First-principles data

Within OFR2, AsTe (Fm$\bar{3}$m) (-0.5% uniaxial strain along [001]) is found to have a volume of 25 A^3/atom.
MgLi$_2$SiTe$_4$ (I$\bar{4}$2m) was studied in SCAN, where its volume equals 30 A^3/atom.
Within SevenNet-0 (machine-learned potential), SrNi$_2$Si$_2$ (I4/mmm) is found to have a volume of 17 A^3/atom.
Ni$_2$Au$_2$In$_5$Bi (P3m1) was studied in PBEsol (remark: doubtful: it relaxed to a cell whose proportions differ from the given one's by over 8%), where its volume equals 21 A^3/atom.
As measured, NiCN2 (P63/mmc) has a volume of 9.98 Å³/atom (293 K, diffraction). Within r2SCAN, NiCN$_2$ (P6$_3$/mmc) (remark: not the ground state; doubtful) is found to have a volume of 9 A^3/atom.
Na$_2$Li$_2$CaBi$_2$ (R$\bar{3}$m) was studied in HSE06, where its volume equals 27 A^3/atom.
Experiment gives InAs (F-43m) a volume of 27.79 Å³/atom (diffraction). Within MACE-MPA-0 (machine-learned potential), InAs (P63/mmc) is found to have a volume of 24 A^3/atom.
C$_6$H$_2$B$_2$F$_2$Se$_4$ (P$\bar{1}$) was studied in PET-MAD-S 1.6+D3(BJ) (machine-learned potential), where its volume equals 16 A^3/atom.
Within r2SCAN+rVV10, PtZrSe$_3$Te (Pm) (-1.5% uniaxial strain along [001]) is found to have a volume of 24 A^3/atom.
Within PBEsol, Hf$_6$Co$_4$Cu$_5$Au (Amm2) (at 12 GPa) is found to have a volume of 14 A^3/atom.
RbBrF$_6$ (R$\bar{3}$m) was studied in SevenNet-l3i5 (machine-learned potential), where its volume equals 18 A^3/atom.
In experiments on V (Im-3m), the volume is 13.85 Å³/atom (300 K, diffraction). Within EAM (force field), fcc V is found to have a volume of 15 A^3/atom.
Within HSE06, YTeF (P6$_3$/mmc) (+3.6% uniaxial strain along [11-20]) is found to have a volume of 25 A^3/atom.
Sn$_4$NO (I4$_1$md) was studied in vdW-DF2, where its volume equals 27 A^3/atom.
In3Ga3Sb2As4 (P3m1) was studied in LDA, where its volume equals 27 A^3/atom.
orthorhombic YMn2B6 (Immm, no. 71) was studied in r2SCAN, where its volume equals 9 A^3/atom.